compound  space group  case  functional  remark  result  experimental value
Fe3Y  R-3m, No. 166  -  SevenNet-l3i5 (machine-learned potential)  -  volume 15 Å³ per atom  -
FeBi  Cmcm  -  LDA  not the ground state  largest single-site spin moment (m_max) 2.139 μ_B  -
ordered Al0.2Sc0.8N  R-3m, No. 166  -  PET-OMat-S (machine-learned potential)  -  C44 131.3 GPa; Poisson's ratio (Voigt–Reuss–Hill average) 0.217; speed of sound (longitudinal, polycrystalline) 9.561 km s⁻¹; transverse elastic wave velocity in the polycrystal 5.751 km s⁻¹; elastic Debye temperature θ_D 853.6 K  -
CuAgCeGe2  I-4m2, No. 119  ε_biax = +1% in the (001) plane  PBEsol  doubtful  D(E) averaged from about 0.2 eV below to about 0.2 eV above E_F 1.423 states/eV per atom; spin polarization near E_F 76.48 %  -
palladium antimonide  Fm-3m, No. 225  -  PBE  -  D(E) averaged from about 0.2 eV below to about 0.2 eV above E_F 0.540 states/eV per atom; mean Fermi speed 10.48 10⁵ m/s; relative total energy (P63/mmc phase taken as zero) 190.3 meV atom⁻¹  -
Ge3C  P3m1, No. 156  -  optB88-vdW  -  heat of formation 1.0 eV per atom  -
In2B3N5  Fmm2  -  HSE06@PBE  -  computed energy gap 2.9 eV  -
ZrNbNi2  Pm  -  LDA  -  D(E) averaged from about 0.2 eV below to about 0.2 eV above E_F 1.103 states/eV per atom; mean Fermi speed 1.879 10⁵ m/s  -
α-cristobalite SiO2  P41212  -  PBEsol  -  average electron effective mass 0.54 m0  SiO2 (amorphous): electron mass = 0.5 m_e (film, tunnelling effective mass, thermally grown thin oxide, Fowler-Nordheim tunnelling)
Rb4Si2GeCS2  Cm, No. 8  -  PBE  -  minimum distance from Si to its nearest neighbors 1.816 Å; largest Si–ligand distance in the first coordination shell 1.816 Å  -
Ni2Pt3Fe  P2/m, No. 10  -  PBEsol  -  volume 13 Å³ per atom  -
SiGe  P3m1  -1% uniaxial strain along [0001]  PW91  -  computed minimum direct band gap 0.760 eV  -
Zn3Mn2VTi2  Amm2, No. 38  ε_biax = +3% in the (001) plane  revPBE  doubtful  D(E) averaged from about 0.2 eV below to about 0.2 eV above E_F 0.718 states/eV per atom; spin polarization near E_F 18.58 %; largest single-site spin moment (m_max) 2.542 μ_B  -
chalcopyrite copper gallium diselenide  I-42d, No. 122  under uniaxial strain of +1% in the [110] direction, other dimensions fixed  PBEsol  -  strain energy per atom 0.791 meV atom⁻¹; axial stress under uniaxial loading (tensile positive) 1.172 GPa  -
PdAg3Cu2Sn2  Pm  +1% biaxial strain in the (100) plane  PET-MAD-S 1.6 (machine-learned potential)  -  volume 17 Å³ per atom  -
PtZrS4  P2/m, No. 10  ε_[010] = -1.2%, uniaxial  MACE-MPA-0+D3(BJ) (machine-learned potential)  -  strain energy per atom 1.273 meV atom⁻¹; axial stress under uniaxial loading (tensile positive) -1.665 GPa  -
Nb2W2C3N  Fmm2  -  r2SCAN  -  D(E) averaged from about 0.2 eV below to about 0.2 eV above E_F 0.354 states/eV per atom  -
MoW2O9  Cmmm, No. 65  ε_[100] = +2%, uniaxial  PBE0@PBE  -  computed energy gap 2.5 eV  -
fluorite-type CuAl2  -  ε_biax = +3% in the (001) plane  PBE  -  D(E) averaged from about 0.2 eV below to about 0.2 eV above E_F 0.305 states/eV per atom; mean Fermi speed 10.75 10⁵ m/s; strain energy per atom 13.16 meV atom⁻¹; average in-plane normal stress (+ tensile, − compressive) 4.592 GPa  -
zinc chloride  R-3m, No. 166  -  PBE+D3(BJ)  -  B_0 26 GPa  ZnCl2 (phase not stated): bulk modulus = 15.1 GPa (low-pressure phase)
MoHfN2F2  P-4m2, No. 115  -  revPBE  -  volume 11 Å³ per atom  -
HfGeSi2O8  Pmmm, No. 47  ε_[100] = +1.2%, uniaxial  HSE06@PBE  -  computed energy gap 3.5 eV  -
Bi2Mn2Cs  I4/mmm, No. 139  -  PBE  not the ground state  heat of formation 0.1 eV per atom  -
V2LiNaO6  C2/c, No. 15  ε_biax = -1% in the (001) plane  PBEsol  -  unit-cell edge length a 9.907 Å; cell parameter along the b axis 9.941 Å; c 5.796 Å; crystallographic density D_x 2.853 g cm⁻³; average distance from each atom to its closest neighbor 1.780 Å; minimum distance from V to its nearest neighbors 1.649 Å  V2LiNaO6 (C2/c): a = 10.187, b = 9.074, c = 5.84 Å (on the paper's own axes)